Calculated properties

- BaSrNb2O6 [Fm-3m], at 10 GPa: PET-OMat-S (machine-learned potential) (remark: without LO-TO splitting) ω_max(Γ) 822 1/cm
- ZnAsP [Cm]: PBEsol (remark: without LO-TO splitting) ω_max(Γ) 297 1/cm
- CsBrF₆ [R-3m], +2.25% biaxial strain in the (11-20) plane: PBEsol (remark: without LO-TO splitting) ω_max(Γ) 553 1/cm; vs expt.: unstrained CsBrF6 (R-3): highest zone-centre phonon = 562 cm⁻¹ (powder, Raman)
- V-Pd compound V₃Pd₂ [I4/mmm], on the lattice of V3Au2: PET-OMat-S (machine-learned potential) (remark: without LO-TO splitting) ω_max(Γ) 292 1/cm